Simulation summary

| formula | space group | functional | result | experimental value |
|---|---|---|---|---|
| Li2HfTeO6 | R3 | HSE | theoretical E_g (direct) 5.61 eV; ρ 6.53 g cm⁻³; ΔE vs. competing phases -4 meV/atom | - |
| dilithium disulfide | I4/mcm | HSE | theoretical E_g (direct) 3.37 eV; ρ 1.57 g cm⁻³; ΔE vs. competing phases 136 meV/atom | - |
| LiFeAlH6 | F-43m | r²SCAN | theoretical E_g (direct) 2.63 eV | - |
| silicon diphosphate | P63/m | GGA-PBE | theoretical E_g (direct) 5.76 eV | - |
| TaS8 | P1 | HSE | theoretical E_g (direct) 1.34 eV | - |
| KBaAs | P4/nmm | GGA-PBE | theoretical E_g (direct) 0.54 eV | - |
| Na2GeSe3 | P21/c | r²SCAN+rVV10 | theoretical E_g (direct) 2.16 eV | band gap 2.6 eV (absorption edge in optical transmission) |
| Cs2SrCaBi2 | P21/m | HSE | theoretical E_g (direct) 1.61 eV | - |
| bismuth oxysulphide | Amm2 | HSE | theoretical E_g (direct) 2.58 eV | - |
| Rb2PdSe2 | Immm | HSE | theoretical E_g (direct) 2.48 eV | - |
| Na3LuBr6 | P21/c | HSE | theoretical E_g (direct) 5.55 eV | - |
| beta-rhenium(IV) chloride | - | r²SCAN+rVV10 | theoretical E_g (direct) 1.39 eV | - |
| Ga6P7H3 | P1 | HSE | theoretical E_g (direct) 2.59 eV | - |
| SrAu2ThO4 | P2/m | HSE | theoretical E_g (direct) 3.47 eV; ρ 8.44 g cm⁻³; ΔE vs. competing phases 82 meV/atom | - |
| BaCu3InS4 | Ama2 | HSE | theoretical E_g (direct) 2.03 eV | band gap 2.02 eV (UV-vis diffuse reflectance) |
| Cs2AgBSe4 | C2 | r²SCAN+rVV10 | theoretical E_g (direct) 1.68 eV | - |